[GGA-PBEsol] Ru9Nb2Ta (space group P-3m1, no. 164), (0001) surface plane, film 20.0 angstroms in thickness: mean distance to the nearest neighbour = 2.666 Å, distance between the film's outermost nuclei = 17.66 Å, shortest distance between two atoms = 2.594 Å
[GGA-PBE] MoCrTaC3 (space group P3m1, no. 156), vanadium-on-Ta substitution, 25% V doping, +1% biaxial strain in the (0001) plane: density of states within about 0.4 eV of the Fermi level = 0.518 states/eV per atom, spin polarisation near the Fermi level = 11.65 %, net spin moment of the cell = 6.075 μB, largest spin moment on one atom = 1.575 μB
[GGA-PBE] YTeF (space group P4/nmm), (100) surface, 10.1 Å film: electron affinity = 3.40 eV
[GGA-PBE] MnCsSb (space group P4/nmm, no. 129): largest spin moment on one atom = 4.459 μB; vs experiment: ordered moment = 4.31 μB (powder, for Mn, 10 K, neutron diffraction)
[MACE-MPA-0 (machine-learned potential)] AlInScYO6 (space group R3, no. 146): formation energy = -2.98 eV/atom
[GGA-PBE] SrCaSn2O6 (space group Fm-3m): bulk modulus = 145 GPa
[LDA] RbTlGa2Se2Te2 (space group F222) (remark: doubtful: it includes the strain energy of another functional's geometry): energy of mixing from TlGaSeTe and RbGaSeTe in the Fmmm structure = 0.702 meV/atom
[GGA-PBE] CrTiO4 (space group Cmmm, no. 65), (010) surface plane, film 13.0 angstroms in thickness: surface energy = 0.38 J/m2